- C<sub>18</sub>H<sub>10</sub>Cl<sub>2</sub>O<sub>2</sub>S<sub>2</sub> (P-1), at p = 1.5 GPa: DD-r2SCANH computed VBM–CBM gap 2.66 eV [lab value: C18H10Cl2O2S2 (P-1) at ambient pressure: optical gap 2.08 eV (295 K, optical spectroscopy)]
- CrLi<sub>2</sub>O<sub>4</sub>Rb (I-42m), (110)-layered antiferromagnetic order: HSE06 hybrid DFT computed VBM–CBM gap 2.59 eV
- AuBa<sub>2</sub>Pd<sub>4</sub>Sb<sub>3</sub> (P-4m2): WC computed VBM–CBM gap 0.00 eV
- As<sub>2</sub>Ca<sub>4</sub>ClI (R-3m): HSE06 hybrid DFT computed VBM–CBM gap 2.30 eV